DFT results

- AlNb (space group I41/amd): PET-OMAD-S (machine-learned potential) elastic constant C44 47.51 GPa, Poisson's ratio (Hill average) 0.316
- wurtzite zinc sulfide (space group P63mc), P = 2.5 GPa: PET-OMAD-S (machine-learned potential) elastic constant C44 28.76 GPa, Poisson's ratio (Hill average) 0.325, longitudinal speed of sound in a polycrystal 5.553 km/s, transverse speed of sound in a polycrystal 2.826 km/s, elastic Debye temperature 355.6 K; vs measured: ZnS (F-43m) at ambient pressure: longitudinal speed of sound = 5.4 km/s (from the elastic moduli and density), transverse speed of sound = 2.776 km/s (295 K, Voigt-Reuss-Hill average of measured elastic constants); ZnS (P63mc) at ambient pressure: C44 = 28.6 GPa, Poisson's ratio = 0.31 (single crystal); ZnS (phase not stated) at ambient pressure: Debye temperature = 336 K
- In2PSb (space group P-4m2): PET-OMAD-S (machine-learned potential) elastic constant C44 29.07 GPa, Poisson's ratio (Hill average) 0.305, Vickers hardness (empirical estimate) 3.469 GPa, longitudinal speed of sound in a polycrystal 3.913 km/s, transverse speed of sound in a polycrystal 2.074 km/s, elastic Debye temperature 222.8 K
- gallium nitride: PET-OMAD-S (machine-learned potential) elastic constant C44 87.41 GPa, Poisson's ratio (Hill average) 0.263, longitudinal speed of sound in a polycrystal 7.225 km/s, transverse speed of sound in a polycrystal 4.096 km/s, elastic Debye temperature 602.8 K; vs measured: C44 = 105 GPa (298 K), Poisson's ratio = 0.255 (isotropic average of measured elastic constants), longitudinal speed of sound = 7.8 km/s (from the single-crystal elastic constants), transverse speed of sound = 4.444 km/s (single crystal, average of measured single-crystal elastic constants), Debye temperature = 600 K (298 K)
- ZrHf2C3 (space group I4/mmm): PET-OMAD-S (machine-learned potential) elastic constant C44 119.0 GPa, Poisson's ratio (Hill average) 0.225, longitudinal speed of sound in a polycrystal 6.269 km/s, transverse speed of sound in a polycrystal 3.736 km/s, elastic Debye temperature 531.9 K
- KSnP (space group P63mc): PET-OMAD-S+D3(BJ) (machine-learned potential) elastic constant C44 22.38 GPa, Poisson's ratio (Hill average) 0.271, longitudinal speed of sound in a polycrystal 3.917 km/s, transverse speed of sound in a polycrystal 2.197 km/s, elastic Debye temperature 242.2 K
- Al4PN3 (space group R3m): PET-OMat-S (machine-learned potential) elastic constant C44 69.14 GPa, Poisson's ratio (Hill average) 0.264, Vickers hardness (empirical estimate) 11.89 GPa, longitudinal speed of sound in a polycrystal 9.080 km/s, transverse speed of sound in a polycrystal 5.143 km/s, elastic Debye temperature 731.4 K
- iridium: DFT-r2SCAN elastic constant C44 282.1 GPa, Drude plasma energy (mean over directions) 10.81 eV, resistivity times mean free path, ρλ (mean over directions) 3.718 10⁻¹⁶ Ω m², Poisson's ratio (Hill average) 0.235, longitudinal speed of sound in a polycrystal 5.590 km/s, transverse speed of sound in a polycrystal 3.291 km/s; vs measured: C44 = 268.82 GPa (single crystal, 298 K), Poisson's ratio = 0.26, longitudinal speed of sound = 5380 m/s (fcc, 293 K), transverse speed of sound = 3042 m/s, or 3.042 km/s (polycrystal, 293 K); Ir (Fm-3m): product of resistivity and mean free path = 3.8 10⁻¹⁶ Ω m² (film, 295 K, by Fuchs' model, Fuchs-Sondheimer fit of resistivity against thickness)
- BeZnS2 (space group P-4m2): PET-OMat-S (machine-learned potential) elastic constant C44 58.56 GPa, Poisson's ratio (Hill average) 0.260, longitudinal speed of sound in a polycrystal 6.485 km/s, transverse speed of sound in a polycrystal 3.693 km/s, elastic Debye temperature 473.5 K
- ZrTaSi2 (space group P4/mmm): MACE-MPA-0 (machine-learned potential) elastic constant C44 38.55 GPa, Poisson's ratio (Hill average) 0.258, longitudinal speed of sound in a polycrystal 5.500 km/s, transverse speed of sound in a polycrystal 3.143 km/s, elastic Debye temperature 397.2 K
- indium nitride, (0001) plane strained biaxially by +1.5%: DFT-PBEsol elastic constant C44 50.75 GPa, energy relative to the unstrained cell 4.942 meV/atom, mean in-plane stress, positive in tension 3.622 GPa, Poisson's ratio (Hill average) 0.309, longitudinal speed of sound in a polycrystal 5.373 km/s, transverse speed of sound in a polycrystal 2.822 km/s; vs measured: InN (P63mc): C44 = 55 GPa (film, grazing-incidence inelastic x-ray scattering)
- Sn2CuAg (space group P-3m1): SevenNet-0 (machine-learned potential) elastic constant C44 16.97 GPa, Poisson's ratio (Hill average) 0.417, longitudinal speed of sound in a polycrystal 3.155 km/s, transverse speed of sound in a polycrystal 1.190 km/s, elastic Debye temperature 144.3 K
- GeSi5 (space group I-4m2): PET-OMAD-S (machine-learned potential) elastic constant C44 60.56 GPa, Poisson's ratio (Hill average) 0.257, Vickers hardness (empirical estimate) 7.357 GPa, longitudinal speed of sound in a polycrystal 7.184 km/s, transverse speed of sound in a polycrystal 4.107 km/s, elastic Debye temperature 497.1 K
- CsCl-type PdCa (space group Pm-3m): DFT-PBEsol elastic constant C44 30.20 GPa, Drude plasma energy (mean over directions) 4.749 eV, resistivity times mean free path, ρλ (mean over directions) 16.35 10⁻¹⁶ Ω m², Poisson's ratio (Hill average) 0.350, longitudinal speed of sound in a polycrystal 3.947 km/s, transverse speed of sound in a polycrystal 1.896 km/s
- WGeSi (space group I4mm): MACE-MPA-0 (machine-learned potential) elastic constant C44 140.4 GPa, Poisson's ratio (Hill average) 0.216, longitudinal speed of sound in a polycrystal 6.149 km/s, transverse speed of sound in a polycrystal 3.702 km/s, elastic Debye temperature 500.8 K
- MgK2I4 (space group I4/mmm): optB88-vdW elastic constant C44 -1.96 GPa
- hexagonal lanthanum oxide (space group P-3m1), P = 6 GPa: PET-OMAD-S (machine-learned potential) (remark: doubtful: it relaxed to a cell whose proportions differ from the given one's by over 8%) elastic constant C44 98.96 GPa, Poisson's ratio (Hill average) 0.254, longitudinal speed of sound in a polycrystal 7.092 km/s, transverse speed of sound in a polycrystal 4.072 km/s, elastic Debye temperature 544.5 K; vs measured: La2O3 (P-3m1) at ambient pressure: Debye temperature = 433 K
- InAlN2 (space group I-42d): PET-OMAD-S (machine-learned potential) elastic constant C44 107.6 GPa, Poisson's ratio (Hill average) 0.303, Vickers hardness (empirical estimate) 11.15 GPa, longitudinal speed of sound in a polycrystal 6.866 km/s, transverse speed of sound in a polycrystal 3.653 km/s, elastic Debye temperature 520.3 K
- Ge3Si (space group P3m1), (0001) plane strained biaxially by -3%: DFT-PBEsol elastic constant C44 39.64 GPa, energy relative to the unstrained cell 24.32 meV/atom, mean in-plane stress, positive in tension -6.249 GPa, Poisson's ratio (Hill average) 0.264, longitudinal speed of sound in a polycrystal 5.749 km/s, transverse speed of sound in a polycrystal 3.255 km/s
- SrZn2As2 (space group P-3m1), on the lattice of SrZn2Sb2: DFT-PBEsol elastic constant C44 18.32 GPa, Poisson's ratio (Hill average) 0.128, longitudinal speed of sound in a polycrystal 3.326 km/s, transverse speed of sound in a polycrystal 2.172 km/s, elastic Debye temperature 237.7 K
- HfZr2N3 (space group I4/mmm): MACE-MPA-0 (machine-learned potential) elastic constant C44 104.0 GPa, Poisson's ratio (Hill average) 0.288, longitudinal speed of sound in a polycrystal 6.807 km/s, transverse speed of sound in a polycrystal 3.714 km/s, elastic Debye temperature 537.9 K
- α-quartz silica (space group P3221): PET-OMAD-S (machine-learned potential) elastic constant C44 53.47 GPa, Poisson's ratio (Hill average) 0.074, longitudinal speed of sound in a polycrystal 5.859 km/s, transverse speed of sound in a polycrystal 3.974 km/s, elastic Debye temperature 550.4 K; vs measured: C44 = 58.65 GPa (α-quartz, single crystal, 298 K, constant electric field), Poisson's ratio = 0.08 (α-quartz, isotropic average), longitudinal speed of sound = 6.05 km/s (quartz, isotropic average), transverse speed of sound = 4.09 km/s (295 K, Voigt-Reuss-Hill average of measured elastic constants), Debye temperature = 572 K (alpha-quartz, single crystal, 298 K, from elastic constants)
- RhRu3 (space group P-6m2): MACE-MPA-0 (machine-learned potential) elastic constant C44 161.2 GPa, Poisson's ratio (Hill average) 0.261, longitudinal speed of sound in a polycrystal 6.992 km/s, transverse speed of sound in a polycrystal 3.979 km/s, elastic Debye temperature 547.5 K
- CdBeSSe (space group P3m1): MACE-MPA-0 (machine-learned potential) elastic constant C44 24.53 GPa, Poisson's ratio (Hill average) 0.325, longitudinal speed of sound in a polycrystal 4.431 km/s, transverse speed of sound in a polycrystal 2.255 km/s, elastic Debye temperature 270.7 K
- Heusler InCu2Sc: DFT-PBEsol elastic constant C44 81.12 GPa, Poisson's ratio (Hill average) 0.302, longitudinal speed of sound in a polycrystal 4.919 km/s, transverse speed of sound in a polycrystal 2.621 km/s, elastic Debye temperature 348.6 K
- ZrSiS (space group P4/nmm): DFT-PBEsol elastic constant C44 90.07 GPa, Poisson's ratio (Hill average) 0.223, longitudinal speed of sound in a polycrystal 7.287 km/s, transverse speed of sound in a polycrystal 4.352 km/s, elastic Debye temperature 562.3 K
- zinc telluride: DFT-PBEsol elastic constant C44 32.34 GPa, Poisson's ratio (Hill average) 0.294, longitudinal speed of sound in a polycrystal 3.803 km/s, transverse speed of sound in a polycrystal 2.054 km/s, elastic Debye temperature 224.9 K; vs measured: C44 = 31.1 GPa (cubic, single crystal, 298 K), Poisson's ratio = 0.3 (isotropic average of measured elastic constants), longitudinal speed of sound = 3.8 km/s (298 K), Debye temperature = 223 K (zincblende, from elastic constants, low-temperature limit)
- InAg2Au (space group P-3m1): PET-MAD-S 1.6 (machine-learned potential) elastic constant C44 34.58 GPa, Poisson's ratio (Hill average) 0.381, longitudinal speed of sound in a polycrystal 3.103 km/s, transverse speed of sound in a polycrystal 1.362 km/s, elastic Debye temperature 172.2 K
- face-centered cubic technetium: DFT-PBEsol elastic constant C44 187.8 GPa, Drude plasma energy (mean over directions) 10.63 eV, resistivity times mean free path, ρλ (mean over directions) 3.435 10⁻¹⁶ Ω m², Poisson's ratio (Hill average) 0.298, longitudinal speed of sound in a polycrystal 6.756 km/s, transverse speed of sound in a polycrystal 3.622 km/s; vs measured: Tc (hcp, P63/mmc): Poisson's ratio = 0.309 (polycrystal, 298 K), longitudinal speed of sound = 6220 m/s (polycrystal, 298 K), transverse speed of sound = 3270 m/s (polycrystal, 298 K)
- NbTaP2 (space group P4/mmm): PET-OMAD-S (machine-learned potential) elastic constant C44 27.13 GPa, Poisson's ratio (Hill average) 0.365, longitudinal speed of sound in a polycrystal 5.471 km/s, transverse speed of sound in a polycrystal 2.524 km/s, elastic Debye temperature 337.1 K
- tetragonal PdO (space group P42/mmc): PET-OMAD-S (machine-learned potential) elastic constant C44 29.07 GPa, Poisson's ratio (Hill average) 0.405, longitudinal speed of sound in a polycrystal 5.066 km/s, transverse speed of sound in a polycrystal 2.028 km/s, elastic Debye temperature 296.2 K
- MgGeN2 (space group P3m1): PET-MAD-S 1.6 (machine-learned potential) elastic constant C44 66.61 GPa, Poisson's ratio (Hill average) 0.245, longitudinal speed of sound in a polycrystal 7.569 km/s, transverse speed of sound in a polycrystal 4.396 km/s, elastic Debye temperature 635.1 K